[r2SCAN] layered Li2MnO3 (C2/m): mean atomic volume = 8.2 Å^3/atom; vs expt.: volume 8.32 Å³/atom (diffraction)
[r2SCAN] Al2BaGe2 (No. 139): calculated density = 4.70 g cm⁻³, formation energy with respect to competing phases = 11 meV/atom, cohesive energy per atom = 3.88 eV atom⁻¹, total density of states (TDOS) at E_F = 0.19 per eV per atom
[the Bethe-Salpeter equation (on r2SCAN's bands)] F3HMgSr (No. 36): Bethe-Salpeter binding energy E_b of the first singlet exciton = 1.746 eV, energy of the first bright exciton relative to the lowest singlet exciton = 0.000 meV, total oscillator strength density of the lowest-lying bright exciton = 3.51 per nm³, lowest bright exciton oscillator strength for optimally polarised light = 10.5 per nm³, exciton singlet–triplet splitting = 707.5 meV
[PBEsol] Al2Hf (No. 65): magnetic moment = 0.00 μ_B/atom
[rev-vdW-DF2] AsP (Cmc21): calculated density = 4.14 g cm⁻³, formation energy with respect to competing phases = 55 meV/atom
[r2SCAN] Sc2Se3 (P-31m): calculated density = 4.46 g cm⁻³, formation energy with respect to competing phases = 46 meV/atom, cohesive energy per atom = 5.05 eV atom⁻¹; vs expt.: Sc2Se3 (Fddd): cohesive energy 4.91 eV per atom (heats of formation); Sc2Se3 (Sc2S3 type, orthorhombic, Fddd): density 4.55 g/cm³ (298 K)
[PBEsol, at 300 K with vibrations] filled skutterudite CaOs4Sb12 (Im-3): mean atomic volume at T = 300 K from the PBEsol functional with lattice vibrations = 24.00 Å^3/atom
[r2SCAN] LiO4PRb2 (No. 216): ΔE_f = -2.41 eV atom⁻¹
[r2SCAN+rVV10] rubidium hexafluoroarsenate(V) (RbAsF6) (No. 148): calculated band-gap energy = 6.69 eV
[r2SCAN+rVV10] BeP2O6 (P21/c): calculated E_g (direct) = 6.93 eV
[PBEsol] InLi2Tl (No. 225): logarithmic average frequency of the Eliashberg function α²F(ω) with spin-orbit effects = 7.7 meV, clean-limit London penetration depth with spin-orbit coupling = 34 nm, clean-limit coherence length with SOC = 337 nm, superconducting gap anisotropy on the Fermi surface including spin-orbit coupling = 42 %, product λ⟨ω²⟩ of EPC constant and mean square phonon frequency (SOC included) = 167 meV²
[rev-vdW-DF2] CaPbBr4 (P21/c): mean atomic volume = 34.5 Å^3/atom